Simulation summary

DFT-HSE06 predicts that Cd_{Sb} (next to 2 Se and 4 Te) in Ge2Sb2SeTe4 [Cm] (1 out of 8) (remark: doubtful) has a calculated largest energy gap near the Fermi level of 0.276 eV and a calculated energy separation between the highest filled and lowest empty states of 0.000 eV. In the lab, Ge2Sb2SeTe4 (alloy, R-3m) shows a band gap of 0.59 eV (film, FTIR reflectance and ellipsometry).
DFT-HSE06 gives Sr2CaWN4 [Pmn2_1] a calculated largest energy gap near the Fermi level of 3.121 eV and a calculated energy separation between the highest filled and lowest empty states of 3.121 eV.
r²SCAN0 predicts that In3Al3PSb5 [P3m1] has a calculated largest energy gap near the Fermi level of 1.155 eV and a calculated energy separation between the highest filled and lowest empty states of 1.155 eV.
DFT (LDA) gives S_{Br} in Rb2SeBr4 [I4/mmm] (1 out of 16) (remark: doubtful) a calculated largest energy gap near the Fermi level of 1.237 eV.